{"formula": "SrSbF₅", "sg": "P2₁/c", "xc": "r²SCAN", "mean atomic volume [Å^3/atom]": 16.4, "experimental value": "SrSbF5 (Pbcm): volume 15.55 Å³/atom (diffraction)"}
{"formula": "ScCuSi", "sg": "Pnma", "xc": "r²SCAN", "intraband plasma frequency Ω_p [eV]": 2.1, "⟨v_F²⟩^(1/2) [×10⁶ m/s]": 0.29, "logarithmic average phonon frequency ω_log [meV]": 22, "λ-weighted rms phonon frequency √⟨ω²⟩ [meV]": 28, "λ⟨(ħω)²⟩ [meV²]": 150, "λ-weighted median phonon energy [meV]": 25}